Simulation summary

MoPNSe₃ (#6) by r2SCAN+rVV10 => computed electronic band gap 1.2 eV
In₄WO₅ (#2) by DFT-r2SCAN => computed electronic band gap 0.0 eV
Y₂FeS₅ (#14) by r2SCAN+rVV10 => computed electronic band gap 0.2 eV
V₃Sb₂ (#11) by r2SCAN+rVV10 => computed electronic band gap 0.0 eV; vs experiment: V3Sb2 (R-3m): band gap = 0 eV (a metal, no gap)